Calculated properties

When MnO₂ (P4₂nm, no. 102) ((001) in-plane biaxial strain of -3%) is calculated with GGA-PBE, the directionally averaged hole effective mass (harmonic mean) is 2.063 m_e, the max. atomic spin moment ms is 2.503 Bohr magnetons and the ⟨σ∥⟩ (tension positive) is -12.17 GPa. Experiment gives unstrained MnO2 (P42/mnm) an ordered moment of 2.34 μB (for Mn).